First-principles data

Calculations on Mn₂Pd₇Sn₃ [I4/mmm, tetragonal] with r2SCAN meta-GGA yield a maximum atomic magnetic moment μ_max of 4.20 μB, a Js of 0.54 T, an abs((N_↑ − N_↓)/(N_↑ + N_↓)) at EF of 2 % and an energy by which FM order is favored over the best competing order of 4 meV per magnetic atom.
Calculations on Sr₆Sb₃O [Cmc2₁, orthorhombic] with r²SCAN+rVV10 (remark: the magnetic order is undecided) yield a maximum atomic magnetic moment μ_max of 0.03 μB, a Js of 0.02 T and an abs((N_↑ − N_↓)/(N_↑ + N_↓)) at EF of 33 %.
Calculations on Y₃Co₂Ge₃ [Cmcm, orthorhombic] with r2SCAN meta-GGA yield a maximum atomic magnetic moment μ_max of 1.32 μB, a Js of 0.00 T, an abs((N_↑ − N_↓)/(N_↑ + N_↓)) at EF of 0.00 % and an energy by which FM order is favored over the best competing order of -5 meV per magnetic atom.
With r2SCAN meta-GGA, we obtain for GdFe₂Ge₂ [I4/mmm, tetragonal] (remark: the magnetic order is undecided) a maximum atomic magnetic moment μ_max of 7.07 μB, a Js of 1.71 T, an abs((N_↑ − N_↓)/(N_↑ + N_↓)) at EF of 5 % and an energy by which FM order is favored over the best competing order of 3 meV per magnetic atom.
Calculations on KV₂I₆ [P3̄1m, trigonal] with r2SCAN meta-GGA (remark: the magnetic order is undecided) yield a maximum atomic magnetic moment μ_max of 2.36 μB, a Js of 0.16 T, an abs((N_↑ − N_↓)/(N_↑ + N_↓)) at EF of 100 % and an energy by which FM order is favored over the best competing order of 0.0 meV per magnetic atom.
Calculations on ilmenite NiTiO₃ [R3̄, rhombohedral] with r2SCAN meta-GGA yield a maximum atomic magnetic moment μ_max of 1.62 μB, a Js of 0.00 T and an energy by which FM order is favored over the best competing order of -5 meV per magnetic atom. Experimentally, it has an ordered moment of 2.2 μB (trigonal, for Ni, 4.2 K) and a saturation moment per atom of 0.446 μB (in a saturating field, 1.5 K, pulsed-field magnetisation).
Calculations on Na4Cu3FeO8 [P-1] with r²SCAN+U yield a maximum atomic magnetic moment μ_max of 3.96 μB and an energy by which FM order is favored over the best competing order of -48 meV per magnetic atom.
With OFR2, we obtain for TaMnCo₄ [F4̄3m, cubic] a maximum atomic magnetic moment μ_max of 3.37 μB, a Js of 1.32 T, an abs((N_↑ − N_↓)/(N_↑ + N_↓)) at EF of 47 % and an energy by which FM order is favored over the best competing order of 57 meV per magnetic atom.
Calculations on double perovskite Ba₂ZnOsO₆ with r2SCAN meta-GGA yield a maximum atomic magnetic moment μ_max of 0.89 μB, a Js of 0.18 T, an abs((N_↑ − N_↓)/(N_↑ + N_↓)) at EF of 100 % and an energy by which FM order is favored over the best competing order of 23 meV per magnetic atom.
Calculations on LiSr₃RuO₆ [R3̄c, rhombohedral] with r2SCAN meta-GGA yield a maximum atomic magnetic moment μ_max of 1.57 μB, a Js of 0.00 T and an energy by which FM order is favored over the best competing order of -28 meV per magnetic atom.
Calculations on Sr₂MnO₄ [I4/mmm, tetragonal] with r2SCAN meta-GGA yield a maximum atomic magnetic moment μ_max of 2.42 μB, a Js of 0.00 T and an energy by which FM order is favored over the best competing order of -68 meV per magnetic atom. Experimentally, it has an ordered moment of 2.42 μB (K2NiF4 type, for Mn, along c, neutron diffraction).
Calculations on BaCuInF7 [C2/c] with r2SCAN meta-GGA (remark: the magnetic order is undecided) yield a maximum atomic magnetic moment μ_max of 0.76 μB and a Js of 0.08 T.
With r2SCAN meta-GGA, we obtain for Fe₅Ir₃ [P4/mmm, tetragonal] a maximum atomic magnetic moment μ_max of 3.29 μB, a Js of 2.05 T, an abs((N_↑ − N_↓)/(N_↑ + N_↓)) at EF of 33 % and an energy by which FM order is favored over the best competing order of 41 meV per magnetic atom.
Calculations on LaFe₄Al₈ [I4/mmm, tetragonal] with r2SCAN meta-GGA yield a maximum atomic magnetic moment μ_max of 2.22 μB, a Js of 0.00 T, an abs((N_↑ − N_↓)/(N_↑ + N_↓)) at EF of 0.00 % and an energy by which FM order is favored over the best competing order of -6 meV per magnetic atom.
Calculations on Li4CoF7 [P1] with r²SCAN+U (remark: the magnetic order is undecided) yield a maximum atomic magnetic moment μ_max of 3.12 μB, a Js of 0.00 T and an energy by which FM order is favored over the best competing order of 0.0 meV per magnetic atom.
Calculations on Mn₃Ru [Fm3̄m, cubic] with r2SCAN meta-GGA yield a maximum atomic magnetic moment μ_max of 3.73 μB, a Js of 0.88 T, an abs((N_↑ − N_↓)/(N_↑ + N_↓)) at EF of 13 % and an energy by which FM order is favored over the best competing order of -324 meV per magnetic atom.